How well do first-principles methods describe CrHP2O7·7H2O (P-1)?

Volume: calculated: r²SCAN+U+rVV10 8.51 Å³/atom | expt.: 8.91 Å³/atom (diffraction)